Simulation summary

At the MACE-MPA-0 (machine-learned potential) level, NbV₃Au₄Al₄ [C2/m] (remark: not the ground state) shows a cell volume per atom of 15.7 A^3/atom.
At the HISS level, MgSc₂ZrO [P4/mmm] shows a cell volume per atom of 17.9 A^3/atom.
At the HSE12s level, orthorhombic copper germanium selenide shows a cell volume per atom of 21.9 A^3/atom. In experiments on Cu2GeSe3 (Cc), the volume is 21.48 Å³/atom (293 K, diffraction).
According to r²SCAN+D3(BJ), PtTe [R3̄m] (-1.6% biaxial strain in the (0001) plane) has a cell volume per atom of 22.6 A^3/atom. Experiment gives unstrained PtTe (R-3m) a volume of 22.65 Å³/atom (diffraction).
According to HSE, InAl₃Sb₂As₂ [Cm] (-1.6% biaxial strain in the (010) plane) has a cell volume per atom of 26.7 A^3/atom.
At the HSE level, Pd₃AuInSn [P3m1] shows a cell volume per atom of 17.1 A^3/atom.
At the MACE-MPA-0 (machine-learned potential) level, CsMgBi [P4/nmm] shows a cell volume per atom of 39.6 A^3/atom.
At the r²SCAN level, Cs₂MgH₄ [I4/mmm] shows a cell volume per atom of 19.5 A^3/atom. In the lab, Cs2MgH4 (Pnma) shows a volume of 23.59 Å³/atom (diffraction).
At the LDA level, potassium metagallate (KGaO₂) [P6₃/mmc] shows a cell volume per atom of 11.7 A^3/atom. Measurements on KGaO2 (Pbca) find a volume of 15.07 Å³/atom (diffraction).
According to PET-OMat-S (machine-learned potential), LiYS₂ [I4̄2d] has a cell volume per atom of 25.7 A^3/atom.
At the r²SCAN+D3(BJ)-ATM level, Y2SiSe [R-3m] shows a cell volume per atom of 24.6 A^3/atom.
At the HSE level, BaSrAgBi [F4̄3m] (at 2 GPa) shows a cell volume per atom of 33.3 A^3/atom.
At the BEEF-vdW level, LaAlS₂ [Pm] shows a cell volume per atom of 22.7 A^3/atom.
At the GGA-PBEsol level, LaIr [P6₃/mmc] shows a cell volume per atom of 24.3 A^3/atom.
According to HSE, manganese germanium nitride (MnGeN₂) [P6₃/mmc] (remark: doubtful) has a cell volume per atom of 10.6 A^3/atom.
According to r²SCAN, Li₇O₂Cl₃ [I4/mmm] (at 3 GPa) has a cell volume per atom of 11.8 A^3/atom.
According to r²SCAN+D3(BJ), In₃GaSe₄ [R3m] has a cell volume per atom of 28.3 A^3/atom.
At the MACE-MPA-0 (machine-learned potential) level, YCoC [P4₂/mmc] shows a cell volume per atom of 15.2 A^3/atom.
At the optB88-vdW level, BaLu₂Se₃ [P3̄m1] shows a cell volume per atom of 26.3 A^3/atom.
According to LDA, Sc3InS6 [R3] has a cell volume per atom of 20.3 A^3/atom.
According to PET-OMat-S (machine-learned potential), NaZn₂AlTe₄ [I4̄2m] has a cell volume per atom of 32.3 A^3/atom.
According to r²SCAN+rVV10, HfZr₃Zn₂ [P4mm] has a cell volume per atom of 20.0 A^3/atom.
At the BEEF-vdW level, InSbSeTe₂ [C2/m] shows a cell volume per atom of 32.7 A^3/atom.
According to r²SCAN, CdMn₂SnO₆ [R3] has a cell volume per atom of 11.4 A^3/atom.